Simulation summary

Task: estimate the r²SCAN result for silylsodium (NaSiH3) (P63mc).
Answer: formation energy per atom -0.05 eV per atom

Q: What does r²SCAN give for MnS3Tl4 (P3m1)?
A: The formation energy per atom is -0.53 eV per atom.

Task: estimate the GGA-PBE result for CaCs2Te2 (Cmc21).
Answer: formation energy per atom -1.24 eV per atom

Q: What does HSE give for lithium iron dioxide (LiFeO2) (Pnnm)?
A: The formation energy per atom is -1.84 eV per atom.
In the lab, LiFeO2 (alloy, Fm-3m) shows a formation enthalpy of -750.7 kJ/mol, or -1.945 eV/atom (solution calorimetry).

Task: estimate the GGA-PBE result for K2Sn(OH)6 (R-3).
Answer: formation energy per atom -1.34 eV per atom

Q: What does r²SCAN give for EuBeSiO4 (P63)?
A: The formation energy per atom is -3.14 eV per atom.

Q: What does r²SCAN give for AsBaGeRh2 (I4mm)?
A: The formation energy per atom is -0.89 eV per atom.

Task: estimate the r²SCAN result for Bi2Mn2Rb (I4/mmm).
Answer: formation energy per atom -0.25 eV per atom

Task: estimate the GGA-PBE result for SiSrZn (P63/mmc).
Answer: formation energy per atom -0.44 eV per atom

Q: What does r2SCAN+U+rVV10 give for manganese(I) chloride (MnCl) (R-3m)?
A: The formation energy per atom is -1.03 eV per atom.

Task: estimate the r²SCAN result for LuIr(BO3)2 (R-3).
Answer: formation energy per atom -2.44 eV per atom

Task: estimate the r2SCAN+rVV10 result for strontium dihydroxide (Sr(OH)2) (Cmc21).
Answer: formation energy per atom -1.93 eV per atom
Experimentally, Sr(OH)2 (Pnma) has a formation enthalpy of -959 kJ/mol, or -1.988 eV/atom (298 K).